DFT results

crystal & space group & system & theory & remark & result & experimental value \\
\hline
rhombohedral Ti$_{5}$Nb$_{2}$C$_{3}$N$_{4}$ & R3m, rhombohedral & - & GFN1-xTB (tight binding) & - & volume 8.8 Å³ per atom & - \\
tetragonal ordered Zr$_{0.5}$Ti$_{0.5}$O$_{2}$ & P$\bar{4}$m2, tetragonal & at p = 2 GPa & SevenNet-0 (machine-learned potential) & - & volume 10.7 Å³ per atom & - \\
orthorhombic Fe$_{2}$CoNi & Pmmm, orthorhombic & (001)-plane biaxial strain: +1% & DFT (LDA) & - & lattice constant a 2.438 Å; lattice constant b 3.469 Å; lattice constant c 4.811 Å; density 9.358 g/cm³; mean distance to the nearest neighbour 2.379 Å; shortest distance from Fe to its first shell of neighbours 2.353 Å & - \\
orthorhombic NaLiCrO$_{4}$ & Cmcm, orthorhombic & +4.5% [001]/[100] shear strain & DFT-PBEsol & - & mean distance to the nearest neighbour 1.788 Å; shortest distance from Li to its first shell of neighbours 1.974 Å; longest distance from Li to its first shell of neighbours 2.057 Å & - \\
trigonal LuF$_{3}$ (lutetium fluoride) & P$\bar{3}$c1, trigonal & [0001] axis strained uniaxially by +3.6% & DFT-PBEsol & - & mean transverse strain -0.954 % & - \\
trigonal CaSnPbCl$_{6}$ & P312, trigonal & (0001)-plane biaxial strain: +2.4% & DFT-PBE & - & hole mass (harmonic mean over directions) 0.836 m_e & - \\
cubic Ba$_{4}$Sn$_{3}$PbO$_{12}$ & Im$\bar{3}$m, cubic & - & DFT (LDA) & - & density of states within about 0.4 eV of the Fermi level 0.063 states/eV per atom & - \\
rhombohedral ordered MnZr$_{0.5}$Ti$_{0.5}$O$_{3}$ & R3, rhombohedral & - & MACE-MPA-0 (machine-learned potential) & - & shear modulus (Hill average) 48.95 GPa; Young's modulus (Hill average) 132.4 GPa; elastic constant C11 254.8 GPa; elastic constant C12 139.2 GPa; elastic constant C13 96.94 GPa; elastic constant C33 196.8 GPa & - \\
cubic cadmium peroxide & - & - & MACE-MPA-0+D3(BJ) (machine-learned potential) & - & volume 12.7 Å³ per atom & - \\
orthorhombic BaGe (barium monogermanide) & Cmcm, orthorhombic & [100] axis strained uniaxially by -2% & PET-MAD-S 1.6 (machine-learned potential) & - & volume 32.8 Å³ per atom & unstrained BaGe (Cmcm): volume 32.45 Å³/atom (diffraction) \\
monoclinic Hf$_{3}$Nb$_{3}$C$_{2}$N$_{4}$ & C2/m, monoclinic & - & DFT-PBEsol & - & formation energy -1.39 eV per atom & - \\
tetragonal YHfRu$_{2}$ & P4/mmm, tetragonal & (001)-plane biaxial strain: -3.6% & DFT-PBE & - & volume 17.5 Å³ per atom & - \\
rhombohedral BiRuO$_{3}$ & R3c, rhombohedral & [0001] axis strained uniaxially by +1.5% & DFT-PBE & - & volume 12.5 Å³ per atom & - \\
HfWO5 & Pm & -1% biaxial strain in the (001) plane & PET-OMAD-S (machine-learned potential) & - & volume 13.4 Å³ per atom & - \\
trigonal ZnSiN$_{2}$ (zinc silicon nitride) & P3m1, trigonal & - & CHGNet 0.3.0 (machine-learned potential) & - & shear modulus (Hill average) 48.47 GPa; Young's modulus (Hill average) 131.4 GPa; elastic constant C11 208.4 GPa; elastic constant C12 143.1 GPa; elastic constant C13 91.51 GPa; elastic constant C33 300.7 GPa & - \\
ordered SnS$_{1.25}$Se$_{0.75}$ & - & two-dimensional crystal, uniaxially strained in-plane by +0.5%, normal to a shortest lattice vector & HSEsol & doubtful & electron affinity 4.94 eV & - \\